compound & space group & system & functional & remark & result & experiment \\
\hline
Heusler TiFe2Sn & - & - & DFT-r2SCAN & - & calculated E_g 0.40 eV & - \\
CrN & I4/mmm, tetragonal & - & DFT-PBEsol & - & Debye characteristic temperature from elastic data 764.5 K & - \\
Sc2GaAlN4 & P3m1, trigonal & ε_biax = +1.6% in the (0001) plane & CHGNet 0.3.0 (machine-learned potential) & - & ΔE vs. the undeformed cell 3.940 meV/atom; mean in-plane normal stress in the tension-positive convention 2.867 GPa & - \\
Ba2LaVO6 & I4/m, tetragonal & - & DFT-PBEsol & - & ρ_calc 6.228 g/cm3; mean nearest-neighbor separation 2.118 Å; length of lattice vector a 5.936 Å; unit-cell edge length c 8.483 Å; average distance from the La site to its 6 nearest neighbors 2.347 Å & - \\
MoCrO5S & Pm, monoclinic & under biaxial strain of -1.5% in the (001) plane, other dimensions fixed & PBE+D3(BJ) & - & ΔE vs. the undeformed cell 2.128 meV/atom; mean in-plane normal stress in the tension-positive convention -1.341 GPa & - \\
Ga4AlP2Bi3 & R3m & - & DFT (LDA) & - & formation energy from the elements -0.01 eV/atom & - \\
BaFe2ZrO6 & P4/mmm, tetragonal & - & PET-OMat-S (machine-learned potential) & - & elastic constant C44 33.53 GPa; isotropic Poisson ratio (VRH) 0.331; longitudinal wave velocity of the polycrystalline aggregate 6.080 km/s; isotropic aggregate V_S 3.056 km/s; Debye characteristic temperature from elastic data 444.7 K & - \\
fluorite-type LaH2 & - & -0.75% uniaxial strain parallel to [001] & DFT-PBEsol & - & calculated E_g 0.00 eV & unstrained LaH2 (Fm-3m): band gap 0 eV (a metal, no gap) \\
Co3Ni4Cu & P3m1 & - & EAM (force field) & - & K_0 162 GPa & - \\
SnSe2 & - & 2D form & LDA+SOC & - & calculated min. direct gap 1.012 eV & - \\
PtPdSi2 & Pmn21, orthorhombic & -2% uniaxial strain parallel to [100] & DFT (LDA) & - & density of electronic states g(E) within roughly 0.2 eV on either side of the Fermi level 0.233 states/eV per atom; ΔE vs. the undeformed cell 2.476 meV/atom; uniaxial stress σ (positive in tension) -2.711 GPa & - \\
AlInN2 & R-3m & - & GW (G₀W₀@PBE) & - & calculated E_g 2.87 eV & Al0.5In0.5N (alloy, wurtzite, P63mc): optical gap 2.56 eV (film, sputtered on sapphire, degenerate n-type 10^20-10^21 cm-3, Burstein-Moss shifted) \\
GaAs & P63mc, hexagonal & keeping the GaP lattice & DFT-PBEsol & - & calculated min. direct gap 0.925 eV & unstrained GaAs (F-43m): band gap 1.43 eV (bulk) \\
Zr3Nb2C5 & I4/mmm & - & PET-MAD-S 1.6 (machine-learned potential) & - & formation energy from the elements -0.90 eV/atom & - \\
trigonal Se & P3121 & - & PET-OMat-S (machine-learned potential) & - & elastic constant C44 10.96 GPa; isotropic Poisson ratio (VRH) 0.200 & C44 14.9 GPa (hexagonal, single crystal, 300 K), Poisson's ratio 0.27 \\
PbSiAs2 & R3m, rhombohedral & under biaxial strain of +1.5% in the (0001) plane, other dimensions fixed & PBE+D3(BJ) & without LO-TO splitting & top zone-centre optical mode 427 cm⁻¹ & - \\
PdS2 & P-3m1, trigonal & - & LDA (VWN) & doubtful: it includes the strain energy of another functional's geometry & energy difference ΔE with respect to the Pbca phase 26.68 meV/atom & - \\
AlN & P-6m2 & - & optB88-vdW & - & V/N 12.2 Å3/atom & AlN (P63mc): volume 10.43 Å³/atom (diffraction) \\
HfWCN & R3m, rhombohedral & - & DFT-r2SCAN & - & density of electronic states g(E) within roughly 0.2 eV on either side of the Fermi level 0.301 states/eV per atom; average electron speed at the Fermi level 6.483 10⁵ m/s & - \\
HfSnO4 & P21, monoclinic & keeping the HfTiO4 lattice & DFT-PBEsol & doubtful & hole effective mass (harmonic mean over directions) 2.696 m_e & - \\
ZrSiN2O & Cm, monoclinic & - & DFT-PBE & - & hole effective mass (harmonic mean over directions) 1.420 m_e & - \\
D023 ZrAl3 & I4/mmm, tetragonal & - & DFT (LDA) & - & density of electronic states g(E) within roughly 0.2 eV on either side of the Fermi level 0.257 states/eV per atom & - \\
W2TaSnS8 & P-6m2 & - & rev-vdW-DF2 & - & V/N 19.3 Å3/atom & - \\
SnSSe & - & 2D form, biaxially strained in plane by +2.4% & MACE-MPA-0 (machine-learned potential) & - & frequency of the lowest Γ-point optical mode (negative values denote imaginary frequencies) 133.5 cm⁻¹ & - \\
BaAlPO3F2 & P-62c, hexagonal & - & DFT-PBEsol & doubtful & electron band mass 4.93 m_e & - \\
Sc6GaN7 & Immm, orthorhombic & - & SevenNet-0+D3(BJ) (machine-learned potential) & - & Hill shear modulus 119.0 GPa; Hill-averaged Young's modulus 301.3 GPa & - \\
cubic BaTiO3 & Pm-3m, cubic & - & PBE0 & - & calculated E_g 3.86 eV & band gap 3.41 eV (thermal gap from high-temperature equilibrium conductivity (above 600 C), conductivity minimum vs PO2) \\
Ga2AlSb3 & I-4m2, tetragonal & - & DFT-PBEsol & - & Debye characteristic temperature from elastic data 263.2 K & - \\
Ti2MoN3 & P-3m1 & - & DFT (LDA) & - & density of electronic states g(E) within roughly 0.2 eV on either side of the Fermi level 0.507 states/eV per atom & - \\
CoNiIn2 & P4/mmm, tetragonal & under biaxial strain of +2% in the (100) plane, other dimensions fixed & DFT (LDA) & - & magnetization M 0.11 μB per atom & - \\
Ta3Al5 & Pmmm, orthorhombic & +1.8% shear, axes [010] and [100] & DFT-PBE & - & density of electronic states g(E) within roughly 0.2 eV on either side of the Fermi level 0.503 states/eV per atom; ΔE vs. the undeformed cell 1.892 meV/atom; τ_shear 2.029 GPa & - \\
hcp Ni & P63/mmc & -1.6% uniaxial strain along [1-100] & MEAM (force field) & - & ΔE vs. the undeformed cell 2.394 meV/atom; uniaxial stress σ (positive in tension) -4.399 GPa & - \\